DFT results

* intermetallic AgAl4 in I4/mmm: vdW-DF3-opt1 (remark: doubtful) mean density of states in a window of roughly ±0.2 eV centred on E_F 0.337 states/eV per atom
* intermetallic TaNbCo4Al6 in I4/mmm, under biaxial strain of +1% in the (100) plane, other dimensions fixed: PET-OMAD-S (machine-learned potential) energy difference ΔE with respect to the unstrained lattice 3.031 meV per atom, average in-plane stress (σ_xx + σ_yy)/2 (tensile > 0) 3.668 GPa
* In4GaNSb4 in R3m: PET-MAD-S 1.6 (machine-learned potential) lowest Γ-point phonon frequency excluding acoustic modes (imaginary reported as negative) 14.92 cm-1
* zinc-blende ZnSe, under uniaxial strain of +3% in the [111] direction, other dimensions fixed: DFT (LDA) calculated energy gap 0.9 eV; vs measured: unstrained ZnSe (cubic, F-43m): band gap 2.67 eV (300 K)
* intermetallic ZnCu in P-6m2: SCAN atomic volume 12 Å^3/atom; vs measured: ZnCu (Pm-3m): volume 12.77 Å³/atom (diffraction)
* stannite Cu2ZnSiTe4: hybrid DFT (HSE06) calculated energy gap 1.0 eV; vs measured: band gap 1.47 eV (tetragonal)
* titanium arsenide (TiAs) in P6_3/mmc, uniaxial strain ε = +1.5% along [11-20]: DFT (r2SCAN) atomic volume 17 Å^3/atom
* La2SiO5 in I4_1/amd: DFT-PBEsol calculated energy gap 2.3 eV; vs measured: La2SiO5 (P21/c): optical gap 4.94 eV (undoped, indirect-allowed Tauc plot, diffuse reflectance)
* Ba4Ge3O10 in I4/mmm, under uniaxial strain of +1.5% in the [110] direction, other dimensions fixed: hybrid DFT (HSE06) average nearest-neighbor distance ⟨d_NN⟩ 2.123 Å, d_min(O–first shell) 1.860 Å, longest O–neighbour distance in the first coordination sphere 1.981 Å
* Sr2Ca4TeSe2S3 in C2: mTASK harmonic mean of the directional hole effective masses 0.605 m_0
* intermetallic InSc2Hf in P4/mmm: DFT-PBEsol (remark: without LO-TO splitting) ω_max(Γ) 202 cm-1
* D022 VAl3 in I4/mmm, -0.5% biaxial strain in the (110) plane: MACE-MPA-0 (machine-learned potential) energy difference ΔE with respect to the unstrained lattice 0.731 meV per atom, average in-plane stress (σ_xx + σ_yy)/2 (tensile > 0) -1.658 GPa
* intermetallic Ta5Mo in Cmmm: r²SCAN+SOC mean density of states in a window of roughly ±0.4 eV centred on E_F 1.130 states/eV per atom
* CdGeTeO6 in P312: hybrid DFT (HSE06) calculated smallest direct gap 4.252 eV, harmonic mean of the directional hole effective masses 1.083 m_0
* SeF4 in P2_1: HSE06+D3(BJ) (remark: doubtful: this method may have relaxed the cell to another structure than the given one) calculated energy gap 6.5 eV
* magnesium titanium fluoride (MgTiF6) in Fm-3m, in the unit cell of MgZrF6: hybrid DFT (HSE06) average nearest-neighbor distance ⟨d_NN⟩ 1.921 Å, mean bond length between the Ti site and its 6 nearest neighbours 1.896 Å
* cesium rubidium lithium iodide (CsRbLi2I4) in Imm2, (100) plane strained biaxially by -2%: DFT (r2SCAN) lattice parameter a 4.789 Å, cell length b 8.117 Å, cell parameter along the c axis 16.74 Å, crystal density 3.777 g/cm3, average nearest-neighbor distance ⟨d_NN⟩ 2.999 Å, d_min(Cs–first shell) 3.779 Å
* tin platinum selenide (SnPtSe4) in Imma: DFT-PBEsol (remark: doubtful: the gap is so narrow that the bands may be inverted) harmonic mean of the directional hole effective masses 0.481 m_0
* zirconium gallium nitride (Zr2GaN) in P6_3/mmc: PET-OMAD-S (machine-learned potential) (remark: without LO-TO splitting) ω_max(Γ) 539 cm-1
* In5GaP4Sb2 in P3m1: DFT (LDA) calculated energy gap 0.0 eV
* Ga2Se2Te in I4_1md, (100) plane strained biaxially by +1.5%: DFT (r2SCAN) cell parameter along the c axis 10.99 Å, crystal density 4.723 g/cm3, average nearest-neighbor distance ⟨d_NN⟩ 2.463 Å, d_min(Te–first shell) 2.565 Å, longest Te–neighbour distance in the first coordination sphere 2.578 Å, strain perpendicular to the (100) plane -0.571 %; vs measured: unstrained Ga2Se2Te (I41md): a = 7.261, c = 10.72 Å (diffraction)
* HfNb3CN3 in Pm-3m: PET-OMAD-S (machine-learned potential) lowest Γ-point phonon frequency excluding acoustic modes (imaginary reported as negative) -118.9 cm-1
* sodium calcium cadmium telluride (Na2CaCd2Te4) in C2/m: GW (G0W0 from r²SCAN) calculated smallest direct gap 2.361 eV
* Cd2Mg3S3Se2 in Imm2: DFT-PBEsol calculated smallest direct gap 1.770 eV